Calculated properties

Q: What does DFT-PBE give for ZnMn₂Te₃ (P3̄m1)?
A: The density is 6.445 g/cm3, the nearest-neighbor distance averaged over all atoms is 2.875 Å, the a is 4.111 Å, the c lattice constant is 19.64 Å and the average nearest-neighbor distance at the 8-coordinate Zn site is 3.001 Å.

Q: What does DFT-PBEsol give for Sr2CuO3 (Immm)?
A: The density is 5.559 g/cm3, the nearest-neighbor distance averaged over all atoms is 2.123 Å, the a is 3.495 Å, the length of lattice vector b is 3.914 Å, the c lattice constant is 12.52 Å and the average nearest-neighbor distance at the 7-coordinate Sr site is 2.580 Å.
Measurements on it find a = 3.496 Å (X-ray powder diffraction, on the paper's own axes).

Task: estimate the DFT-PBE result for MnPdCo2 (P4mm).
Answer: density 9.101 g/cm3, nearest-neighbor distance averaged over all atoms 2.517 Å, a 2.793 Å, c lattice constant 13.07 Å and average nearest-neighbor distance at the 8-coordinate Pd site 2.672 Å

Q: What does DFT-PBEsol give for CSn3O8 (R3m)?
A: The density is 3.037 g/cm3, the nearest-neighbor distance averaged over all atoms is 1.676 Å, the a is 5.753 Å, the c lattice constant is 28.39 Å and the average nearest-neighbor distance at the 4-coordinate Sn site is 1.921 Å.